{"compound": "Zr2Fe3Ge", "space_group": "P63/mmc", "method": "r2SCAN meta-GGA", "remark": "without LO-TO splitting", "top zone-centre optical mode [cm-1]": 311}
{"compound": "TlV3O6(SeO3)2", "space_group": "P63", "method": "r2SCAN meta-GGA", "remark": "without LO-TO splitting", "top zone-centre optical mode [cm-1]": 969}
{"compound": "cubic double perovskite strontium aluminum tantalate", "method": "r2SCAN meta-GGA", "remark": "without LO-TO splitting", "top zone-centre optical mode [cm-1]": 868}
{"compound": "Cd2HgS3", "space_group": "Cmc21", "method": "r²SCAN+rVV10", "remark": "without LO-TO splitting", "top zone-centre optical mode [cm-1]": 298}
{"compound": "SrBiO5N", "space_group": "Cm", "method": "r2SCAN meta-GGA", "remark": "without LO-TO splitting", "top zone-centre optical mode [cm-1]": 1429}
{"compound": "L21 MnFe2Si", "method": "r2SCAN meta-GGA", "remark": "without LO-TO splitting", "top zone-centre optical mode [cm-1]": 368}
{"compound": "Li2TiSiO5", "space_group": "P4/nmm", "method": "r2SCAN meta-GGA", "remark": "has imaginary modes; without LO-TO splitting", "top zone-centre optical mode [cm-1]": 1008}
{"compound": "CoCaP4O12", "space_group": "C2/c", "method": "r²SCAN+U", "remark": "without LO-TO splitting", "top zone-centre optical mode [cm-1]": 1325}
{"compound": "Ti2P3O12", "space_group": "R-3c", "method": "r2SCAN meta-GGA", "remark": "without LO-TO splitting", "top zone-centre optical mode [cm-1]": 1122}
{"compound": "GaHg2AgSe4", "space_group": "I-42m", "method": "r²SCAN+rVV10", "remark": "without LO-TO splitting", "top zone-centre optical mode [cm-1]": 239}
{"compound": "aluminum monoselenide", "space_group": "P63mc", "method": "r²SCAN+rVV10", "remark": "without LO-TO splitting", "top zone-centre optical mode [cm-1]": 461}
{"compound": "MgV2O10P2", "space_group": "P21/c", "method": "r²SCAN+U", "remark": "without LO-TO splitting", "top zone-centre optical mode [cm-1]": 1158}
{"compound": "Be2KB3O7", "space_group": "C2/c", "method": "r2SCAN meta-GGA", "remark": "without LO-TO splitting", "top zone-centre optical mode [cm-1]": 1493}
{"compound": "Zn2Ag2Ba3P4", "space_group": "P-3m1", "method": "r²SCAN+rVV10", "remark": "without LO-TO splitting", "top zone-centre optical mode [cm-1]": 297}
{"compound": "ferroelectric rubidium dihydrogen phosphate", "space_group": "Fdd2", "method": "r2SCAN meta-GGA", "remark": "without LO-TO splitting", "top zone-centre optical mode [cm-1]": 2629}
{"compound": "Ba2Nd2Fe4O11", "space_group": "Cmmm", "method": "r²SCAN+U", "remark": "without LO-TO splitting", "top zone-centre optical mode [cm-1]": 716}
{"compound": "AuBi3O6", "space_group": "P2/m", "method": "r2SCAN meta-GGA", "remark": "without LO-TO splitting", "top zone-centre optical mode [cm-1]": 602}
{"compound": "SnNTe", "space_group": "P21/c", "method": "r²SCAN+rVV10", "remark": "has imaginary modes; without LO-TO splitting", "top zone-centre optical mode [cm-1]": 2373}
{"compound": "AlRhFeTi", "space_group": "F-43m", "method": "r2SCAN meta-GGA", "remark": "without LO-TO splitting", "top zone-centre optical mode [cm-1]": 340}
{"compound": "ZnSr2P2", "space_group": "Ibam", "method": "r²SCAN+rVV10", "remark": "without LO-TO splitting", "top zone-centre optical mode [cm-1]": 298}
{"compound": "Ga3BN4", "space_group": "Cm", "method": "r2SCAN meta-GGA", "remark": "has imaginary modes; without LO-TO splitting", "top zone-centre optical mode [cm-1]": 825}
{"compound": "calcium magnesium metasilicate", "space_group": "C2/c", "method": "r2SCAN meta-GGA", "remark": "without LO-TO splitting", "top zone-centre optical mode [cm-1]": 1039, "experiment": "highest zone-centre phonon 1074 cm⁻¹ (powder, FTIR absorption peak)"}
{"compound": "hexagonal Laves phase Ru2Sc", "method": "r2SCAN meta-GGA", "remark": "without LO-TO splitting", "top zone-centre optical mode [cm-1]": 303}
{"compound": "monoclinic silicon pyrophosphate", "method": "r2SCAN meta-GGA", "remark": "without LO-TO splitting", "top zone-centre optical mode [cm-1]": 1313, "experiment": "SiP2O7 (cubic, Pa-3): highest zone-centre phonon 1234 cm⁻¹ (polycrystal, Ag mode, Raman spectroscopy)"}